DFT results

Task: estimate the MACE-MPA-0 (machine-learned potential) result for CoSe (P63/mmc).
Answer: cell volume per atom 15 Å^3/atom
As measured, it has a volume of 15.12 Å³/atom (diffraction).

Task: estimate the DFT (LDA) result for LuGaO₃ (R3c).
Answer: single-crystal elastic constant C13 104.1 GPa, single-crystal elastic constant C33 184.7 GPa, single-crystal elastic constant C44 69.74 GPa, polycrystalline Poisson's ratio ν (Hill average) 0.313, aggregate compressional wave velocity VP 5.455 km s⁻¹ and polycrystalline shear wave velocity 2.847 km s⁻¹

Q: What does PBE+D3(BJ) give for ZrTi₂SnS₈ (C2/m) (+3% uniaxial strain along [100])?
A: The average DOS within approximately ±0.4 eV of the Fermi level is 0.146 states/eV per atom, the energy difference ΔE with respect to the unstrained lattice is 1.550 meV/atom and the σ (uniaxial, tension positive) is 0.906 GPa.

Q: What does DFT-PBEsol give for Hf3SnO8 (P-4m2) (at 6 GPa)?
A: The direction-averaged hole mass mh (harmonic mean) is 1.468 m_e.

Task: estimate the MACE-MPA-0 (machine-learned potential) result for Ba₆GaN₅ (P6₃/mcm).
Answer: shear modulus (VRH average) 16.63 GPa, Hill-averaged Young's modulus 44.66 GPa, single-crystal elastic constant C11 81.46 GPa, single-crystal elastic constant C12 44.51 GPa, single-crystal elastic constant C13 22.54 GPa and single-crystal elastic constant C33 86.00 GPa

Task: estimate the HSE06@PBE result for wurtzite GaAs (+1.5% uniaxial strain along [0001], other dimensions held).
Answer: calculated VBM–CBM gap 0.9 eV
In experiments on unstrained GaAs (F-43m), the band gap is 1.35 eV (direct).

Task: estimate the GW (G₀W₀@PBE) result for HfGe₂TiO₈ (C2/m) (-2% biaxial strain in the (010) plane).
Answer: calculated direct gap Eg,dir 3.195 eV

Task: estimate the DFT-PBE result for Mg₂Zn₂S₃Se (Amm2) (+2% biaxial strain in the (100) plane).
Answer: conduction-band effective mass 0.19 m_e

Q: What does DFT-PBEsol give for Ti₃AlN₄ (P3m1)?
A: The lowest ω_opt(Γ) (< 0 if imaginary) is 117.8 cm-1.

Task: estimate the DFT-PBE result for Mg₂LaSbO₆ (R3̄).
Answer: conduction-band effective mass 0.46 m_e

Task: estimate the DFT-PBEsol result for MgY₂NiCu (Cmmm).
Answer: formation energy per atom -0.3 eV/atom

Task: estimate the PBE+D3(BJ) result for NaInBr₄ (P3m1) (-0.5% uniaxial strain along [11-20]) (remark: doubtful: the gap is so narrow that the bands may be crossed or inverted).
Answer: calculated VBM–CBM gap 0.1 eV